Mg4CuIr (P4/mmm), at the lattice parameters of IrCuIn4 | GGA-PBEsol | phonon-induced electrical resistivity parallel to the basal plane at room temperature 6.938 micro-ohm cm | ρph(300 K) along c 7.183 micro-ohm cm | EPC constant λ 0.197 | mean free path of electrons at room temperature 21.99 nm
Sr2AuCu (R3m) | rSCAN | computed band gap Eg 0.00 eV
CuCNTe (P6_3mc) | vdW-DF2 (remark: without LO-TO splitting) | highest optical phonon frequency at Γ 2131 cm-1
IrY (P6_3/mmc) | PET-OMat-S (machine-learned potential) | V/N 23.1 Å3/atom [expt.: IrY (Pm-3m): volume 19.65 Å³/atom (diffraction)]
Ir2MoTi3 (Cmmm), (001) in-plane biaxial strain of -0.5% | r²SCAN | mean density of states in a window of roughly ±0.2 eV centred on EF 0.387 states/eV per atom | elastic strain energy 0.958 meV per atom | mean biaxial stress (tension positive) -1.773 GPa
CoAg3 (I4/mmm) | HSE (remark: not the ground state) | mean density of states in a window of roughly ±0.2 eV centred on EF 0.254 states/eV per atom | spin polarisation near the Fermi level -6.32 % | maximum atom-resolved spin moment 2.066 Bohr magnetons
HgTe (P42/mnm) | WC (remark: doubtful: it includes the strain energy of another functional's geometry) | formation enthalpy -0.11 eV atom⁻¹ [expt.: HgTe (cubic, F-43m): formation enthalpy -32.2 kJ/mol (298 K)]
Mg2KBO3Cl2 (R32) | GGA-PBEsol | Debye characteristic temperature from elastic data 325.8 K